Task: estimate the SevenNet-0 (machine-learned potential) result for RbMgCl<sub>3</sub> (space group Pm-3m).
Answer: volume 25.9 Å³ per atom
As measured, RbMgCl3 (P63/mmc) has a volume of 25.54 Å³/atom (diffraction).

Task: estimate the RPA@r²SCAN result for 2H delafossite AlAgO<sub>2</sub>.
Answer: energy relative to the R-3m structure -1.04 meV/atom

Task: estimate the PBEsol result for Pb<sub>2</sub>SrK<sub>2</sub>Se<sub>4</sub> (space group C2/m).
Answer: formation energy -1.02 eV per atom

Task: estimate the HSE06 result for Ga<sub>4</sub>In<sub>2</sub>AsP<sub>3</sub>Sb<sub>2</sub> (space group C2).
Answer: formation energy -0.31 eV per atom

Q: What does PBEsol give for Sr<sub>3</sub>Na<sub>3</sub>P<sub>2</sub>Sb (space group P-62m)?
A: The lowest optical phonon at the zone centre (negative if imaginary) is 75.55 cm⁻¹.

Task: estimate the LDA+U result for TiIn<sub>2</sub>ZnO<sub>6</sub> (space group R3).
Answer: static dielectric constant 19.1

Task: estimate the HSE06 result for AgGaZn5 (space group P4/mmm).
Answer: formation energy 0.07 eV per atom

Q: What does GAM give for ZrYBa<sub>2</sub>O<sub>6</sub> (space group C2/m) ((001) plane strained biaxially by +2.4%)?
A: The theoretical band gap is 0.00 eV.

Task: estimate the PBEsol result for LaNiCuSi (space group P-6m2).
Answer: elastic constant C33 137.2 GPa, elastic constant C44 25.55 GPa, Poisson's ratio (Hill average) 0.332, longitudinal speed of sound in a polycrystal 4.757 km/s, transverse speed of sound in a polycrystal 2.386 km/s and elastic Debye temperature 306.2 K

Task: estimate the PET-OMat-S (machine-learned potential) result for L12 Pt3Sn (space group Pm-3m) (+2% biaxial strain in the (001) plane).
Answer: volume 16.9 Å³ per atom
When unstrained Pt3Sn (Pm-3m) is measured, the volume is 16.00 Å³/atom (diffraction).

Q: What does PET-OMAD-S (machine-learned potential) give for BaMg4O5 (space group C2/m)?
A: The shear modulus (Hill average) is 71.11 GPa, the Young's modulus (Hill average) is 171.7 GPa, the Poisson's ratio (Hill average) is 0.207, the longitudinal speed of sound in a polycrystal is 6.709 km/s, the transverse speed of sound in a polycrystal is 4.078 km/s and the elastic Debye temperature is 582.4 K.

Task: estimate the HSE06 result for Ca3PbGa4O10 (space group P1).
Answer: theoretical band gap 3.39 eV

Task: estimate the r2SCAN result for In<sub>2</sub>AuAg (space group Amm2) (using the AgZnIn<sub>2</sub> cell parameters) (remark: doubtful).
Answer: mean Fermi velocity 11.81 10⁵ m/s

Task: estimate the PBEsol result for Co<sub>2</sub>TbB<sub>2</sub> (space group I4/mmm) (remark: not the ground state).
Answer: formation energy -0.62 eV per atom

Q: What does PET-OMat-S (machine-learned potential) give for In5N3Sb2 (space group R-3m) (remark: without LO-TO splitting)?
A: The highest zone-center phonon is 455 cm⁻¹.

Q: What does PBEsol give for S1 Se1 Sn3 Te1 (space group P3m1)?
A: The formation energy is -0.39 eV per atom.

Task: estimate the r2SCAN result for BAl<sub>4</sub>Sb<sub>5</sub> (space group I-4).
Answer: hole mass (harmonic mean over directions) 0.189 m_e

Q: What does PET-OMat-S (machine-learned potential) give for Fe<sub>4</sub>VNb<sub>3</sub>Sb<sub>4</sub> (space group P-43m)?
A: The formation energy is -0.29 eV per atom.

Q: What does r2SCAN give for AlMg<sub>4</sub> (space group I4/m) (remark: without LO-TO splitting)?
A: The highest zone-center phonon is 265 cm⁻¹.

Q: What does r2SCAN give for MgSr<sub>2</sub>N<sub>6</sub>C<sub>6</sub>O<sub>6</sub> (space group R-3)?
A: The density is 3.365 g/cm³, the mean distance to the nearest neighbour is 1.478 Å, the lattice constant a is 6.796 Å, the lattice constant c is 16.72 Å and the mean distance from Sr to its 9 nearest neighbours is 2.737 Å.

Task: estimate the PBEsol result for Al<sub>2</sub>ZnGeN<sub>4</sub> (space group Pm) (using the ZnAl<sub>2</sub>SnN<sub>4</sub> cell parameters) (remark: without LO-TO splitting).
Answer: highest zone-center phonon 728 cm⁻¹

Q: What does PBEsol give for Ag2InBS4 (space group I-4) (+2% biaxial strain in the (001) plane) (remark: doubtful)?
A: The mean electronic relative permittivity is 8.135 and the long-wavelength refractive index (mean over directions) is 2.852.

Task: estimate the HSE06 result for CdCu<sub>2</sub>GeSeTe<sub>3</sub> (space group Cm) ((001) plane strained biaxially by +0.75%).
Answer: theoretical band gap 0.70 eV

Task: estimate the r2SCAN result for CuHfGe (space group P-6m2) (using the HfCuSn cell parameters).
Answer: density of states within about 0.2 eV of the Fermi level 0.416 states/eV per atom, Drude plasma energy (mean over directions) 2.340 eV, Drude plasma energy (in the basal plane) 2.287 eV, Drude plasma energy (along c) 2.442 eV, resistivity times mean free path, ρλ (mean over directions) 29.61 10⁻¹⁶ Ω m² and resistivity times mean free path, ρλ (in the basal plane) 31.10 10⁻¹⁶ Ω m²